According to HSEsol, Ge3Sn6C [No. 160] (at 6 gigapascals) has a calculated bandgap of 0.00 eV.

At the DFT-PBEsol level, RhRb3H6 [No. 225] shows a Voigt-Reuss-Hill Poisson ratio ν_VRH of 0.249, a polycrystalline P-wave velocity of 3.442 km/s, a transverse elastic wave velocity in the polycrystal of 1.989 km/s and a Debye temperature from elastic constants of 260.9 K.

According to PET-OMat-S (machine-learned potential), Ni2LiNaO4 [No. 2] has a transverse elastic wave velocity in the polycrystal of 3.941 km/s and a Debye temperature from elastic constants of 613.5 K.

According to PET-OMat-S (machine-learned potential), PtIr2Zr [No. 123] has a Hill-averaged shear modulus GH of 151.6 GPa, a Young's modulus (Voigt–Reuss–Hill average) of 377.4 GPa, an elastic stiffness constant C11 of 405.0 GPa, an elastic stiffness constant C12 of 169.2 GPa, an elastic stiffness constant C13 of 171.6 GPa and an elastic stiffness constant C33 of 383.9 GPa.

According to PBEsol+SOC, NiRbH [No. 63] has a DOS within ~0.2 eV of EF of 0.387 states/eV per atom, a maximum atom-resolved spin moment of 0.147 μ_B and a largest magnitude of the atomic orbital moment μL of 0.020 μ_B.

According to PET-MAD-S 1.6 (machine-learned potential), AlCd2Ca3 [No. 123] has a B0 of 35 GPa.

According to DFT-r2SCAN, scheelite SrWO4 [I41/a] (remark: without LO-TO splitting) has a highest phonon wavenumber at q = 0 (without LO–TO splitting) of 933 1/cm. Measurements on SrWO4 (I41/a) find a highest zone-centre phonon of 921 cm⁻¹ (room-temperature Raman scattering).

According to HSE12s+SOC, ZnAu2MgBa [No. 119] has a calculated bandgap of 0.00 eV.

According to r2SCAN+rVV10, Sn5C4Si3 [No. 156] has a DOS within ~0.4 eV of EF of 0.253 states/eV per atom.

At the DFT (LDA) level, In2Zn2NiPdTi2 [No. 115] (keeping the Zr2PdNiZn2In2 lattice) shows a DOS within ~0.2 eV of EF of 0.568 states/eV per atom.

At the DFT-PBEsol level, InCuSr2O3Se [No. 129] shows an electron effective mass of 0.17 m0.

At the MACE-MPA-0 (machine-learned potential) level, InAg2NaCl6 [No. 146] shows a formation enthalpy of -1.10 eV/atom.